DFT results

r²SCAN gives BaAgSn [P4/nmm, no. 129] an average volume per atom of 32 Å³ per atom.
HSE06+D3 gives InGa3TeSe2S [Pm, no. 6] an average volume per atom of 27 Å³ per atom.
PBEsol predicts that A15 Ta3Sn has an average volume per atom of 18 Å³ per atom. Experimentally, it has a volume of 18.36 Å³/atom (diffraction).
r2SCAN+SOC gives Ta2Ti2Cu3 [P3m1, no. 156] an average volume per atom of 15 Å³ per atom.
HSE06 predicts that Ti2CoPd [Cmmm, no. 65] has an average volume per atom of 14 Å³ per atom.
PET-OMat-S (machine-learned potential) predicts that Co3Ni5 [Cmmm, no. 65] has an average volume per atom of 11 Å³ per atom.
r²SCAN gives Sc2Nb2Fe2SiGe3 [Cm, no. 8] an average volume per atom of 16 Å³ per atom.
PBEsol predicts that MgHf2C [R-3m, no. 166] has an average volume per atom of 18 Å³ per atom.